formula & space group & system & method & remark & result & observed \\
\hline
HfZr$_{2}$SiO$_{8}$ & C222 & fixed HfZr$_{2}$TiO$_{8}$ cell & PBEsol & - & mean nearest-neighbour (NN) spacing 1.953 Å; ⟨d$_{NN}$⟩ (Si site, 6-fold coordination) 1.875 Å & - \\
potassium bismuth titanium oxide KBiTi$_{2}$O$_{6}$ & P4/mmm & at 5 gigapascals & PET-OMat-S (machine-learned potential) & - & mean atomic volume 12 Å3/atom & - \\
TaTiO4 & Cmmm & -1.5% biaxial strain in the (100) plane & WC & - & density of states within about 0.2 eV of the Fermi energy 0.537 states/eV per atom; spin polarization near the Fermi level 37.01 %; largest local magnetic moment (spin contribution) 0.369 μB & - \\
tantalum germanide Ta$_{5}$Ge$_{3}$ & I4/mcm & +0.5% biaxial strain parallel to (001) & r²SCAN & - & out-of-plane strain ε$_{⊥}$ for the (001) orientation -0.413 % & - \\
Li$_{2}$CO$_{3}$ & P6$_{3}$/mmc & - & r²SCAN & - & hole effective mass m$_{h}$* harmonically averaged over directions 1.496 m₀ & - \\
Sn$_{2}$CSi$_{5}$ & Cmm2 & - & PBE & - & mean atomic volume 21 Å3/atom & - \\
stishovite (SiO$_{2}$) & - & uniaxial strain ∥ [110]: +1.2% & r²SCAN & - & wavenumber of the lowest-lying optical phonon at the Brillouin zone centre (negative if imaginary) 234.0 1/cm; mean high-frequency relative permittivity 3.262 & unstrained SiO2 (α-quartz, P3121): electronic permittivity 2.4 \\
Cu2NiSnS4 & I-4 & -2.25% biaxial strain in the (001) plane & PBEsol & - & density of states within about 0.2 eV of the Fermi energy 0.696 states/eV per atom; largest local magnetic moment (spin contribution) 0.004 μB; strain-induced change in total energy 4.238 meV/atom; avg. in-plane stress (+ = tension) -1.632 GPa; spin polarization near the Fermi level -2.42 % & - \\
PVO$_{4}$ & Cmmm & - & PBE+U & - & largest local magnetic moment (spin contribution) 1.724 μB & PVO4 (Cmcm): ordered moment 0.8 μB (for V, 2 K, neutron powder diffraction) \\
B1 ScN & - & - & SevenNet-0 (machine-learned potential) & without LO-TO splitting & highest optical phonon frequency at Γ 217 1/cm & ScN (Fm-3m): highest zone-centre phonon 340.7 cm⁻¹ (film, spectroscopic ellipsometry) \\
B1 LaP & - & -1.2% biaxial strain parallel to (001) & PBE & - & volumetric mass density 5.190 g/cm3; mean nearest-neighbour (NN) spacing 2.990 Å; shortest bond length from P to its first coordination sphere 2.990 Å; distance from P to its farthest first-shell neighbor 3.039 Å; out-of-plane strain ε$_{⊥}$ for the (001) orientation 0.413 % & unstrained LaP (Fm-3m): density 5.22 g/cm³ \\
rhombohedral WS$_{2}$ & - & - & GFN1-xTB (tight binding) & - & bulk modulus B$_{0}$ 62 GPa & WS2 (P63/mmc): bulk modulus 61 GPa \\
ferroelectric orthorhombic ZrO$_{2}$ & - & uniaxial strain ∥ [001]: +0.8% & r2SCAN+rVV10 & - & mean atomic volume 11 Å3/atom & unstrained ZrO2 (Pca21): volume 11.28 Å³/atom (diffraction) \\
NiSi2 & Fm-3m & - & PBEsol & - & density of states within about 0.2 eV of the Fermi energy 0.299 states/eV per atom; average Fermi velocity 6.628 10⁵ m/s & - \\
indium sulfide InS & - & free-standing 2D crystal, uniaxially strained by +4.5% along a shortest lattice vector, transverse dimensions unchanged & PBEsol & - & valence band maximum below the vacuum level 6.2 eV & - \\
rock salt ErSb & Fm$\bar{3}$m & - & PBEsol & - & volumetric mass density 8.333 g/cm3; mean nearest-neighbour (NN) spacing 3.065 Å; lattice parameter a 6.130 Å; ⟨d$_{NN}$⟩ (Sb site, 6-fold coordination) 3.065 Å & a = 6.106 Å (NaCl type) \\